Formula & Symmetry & Case & experimental value & Theory & Remark & Result \\
\hline
Cr$_2$S$_3$ & R$\bar{3}$, no. 148 & V$_\text{Cr}^{0}$ defect (site 3 of 3), 30-atom supercell & - & LDA & doubtful: the moment doesn't fit the electron count, so bands are partly filled on this k-mesh & net spin moment of the cell 1.52 μB; largest spin moment on one atom 2.016 μB \\
Sn$_2$Ge$_3$SiN$_8$ & Cm, no. 8 & V$_\text{N}^{0}$ defect (site 6 of 6), 28-atom host supercell, chemical potentials taken from the elemental phases & - & PET-OMAD-S (machine-learned potential) & - & formation energy 1.07 eV \\
B33 ZrNi & Cmcm & (001) surface, 10.2 Å film & - & PBEsol & - & density of states within about 0.2 eV of the Fermi level 0.870 states/eV per atom \\
WMoSi4 & Cmmm & (100) surface, 11.2 Å film & - & vdW-DF-cx & - & calculated band gap 0.00 eV \\
zinc-blende CuBr & - & - & volume = 23.03 Å³/atom (diffraction) & AM05 & - & volume 22.7 Å³/atom \\
LaMn$_2$Si$_2$(101) & I4/mmm, no. 139 & 7.5 Å thick film & - & PBE & - & surface energy 1.59 J/m2 \\
HfNb2CN2 & P-3m1 & - & - & WC & - & density of states within about 0.4 eV of the Fermi level 0.365 states/eV per atom \\
CuO(101) & P4$_2$/mmc, no. 131 & 7.7 Å thick film & - & PBEsol+D3(BJ) & - & density of states within about 0.2 eV of the Fermi level 0.712 states/eV per atom \\